We ran r2SCAN+rVV10 on half-Heusler MnRhSb and found that its density of states within about 0.4 eV of the Fermi energy is 0.584 states/eV per atom, its spin polarisation near the Fermi level is 5.36 % and its largest local magnetic moment (spin contribution) is 4.001 Bohr magnetons.
We ran PBEsol on NiAl2 (Cmcm) and found that its volume per atom is 13.1 Å^3/atom.
When ordered Hf$_{0.5}$Zr$_{0.5}$O$_{2}$ (P-42$_{1}$m) is calculated with PET-OMat-S+D3(BJ) (machine-learned potential), the κ$_{l}$,avg (300 K) is 13.55 W m-1 K-1, the κ$_{L}$ perpendicular to c at 300 K is 12.15 W m-1 K-1, the lattice contribution to the c-axis thermal conductivity at 300 K is 16.34 W m-1 K-1 and the average lattice thermal conductivity of the isotopically pure crystal at 300 K is 13.66 W m-1 K-1.
We ran r2SCAN on ordered Zr$_{0.5}$Ti$_{0.5}$W$_{2}$ (F-43m) and found that its electron-phonon coupling constant λ is 0.213 and its electron mean free path λ (300 K) is 16.49 nm.
When In4NAs2Sb (P3m1) is calculated with r2SCAN+SOC, the density of states within about 0.2 eV of the Fermi energy is 0.097 states/eV per atom.
We ran MS-B86bl on AlLiPtTi (F-43m) (remark: doubtful) and found that its hole effective mass m$_{h}$* harmonically averaged over directions is 1.207 m0.
When face-centered cubic palladium (+3.6% uniaxial strain along [110], other dimensions held) is calculated with LDA (VWN), the density of states within about 0.2 eV of the Fermi energy is 2.316 states/eV per atom, the Fermi-surface average of v$_{F}$ is 2.825 10⁵ m/s, the Drude ħω_p (rms average over x, y and z) is 7.104 eV and the ρ × λ (directional average) is 4.279 10⁻¹⁶ Ω m². In experiments on unstrained Pd (Fm-3m), the plasma energy is 5.5 eV.
When CdNa$_{2}$S$_{2}$Se$_{2}$Si (Fmm2) is calculated with r2SCAN-L (remark: doubtful), the hole effective mass m$_{h}$* harmonically averaged over directions is 1.103 m0.
We ran r2SCAN+SOC on Ta2GeSi3 (Cm) and found that its volume per atom is 14.9 Å^3/atom.
We ran r2SCAN on Mn$_{7}$Pd (Fm-3m) (-3% biaxial strain in the (001) plane) and found that its density of states within about 0.2 eV of the Fermi energy is 0.670 states/eV per atom, its spin polarisation near the Fermi level is -51.85 % and its largest local magnetic moment (spin contribution) is 3.856 Bohr magnetons.
We ran PBEsol on ordered Mg$_{0.5}$Zn$_{0.5}$Se (R3m) (-1.5% biaxial strain in the (0001) plane) and found that its calculated band gap is 1.60 eV.
We ran r2SCAN on Cu$_{2}$MgSe$_{4}$Si (Pmn2$_{1}$) and found that its volume per atom is 22.0 Å^3/atom. In experiments on it, the volume is 21.98 Å³/atom (293 K, diffraction).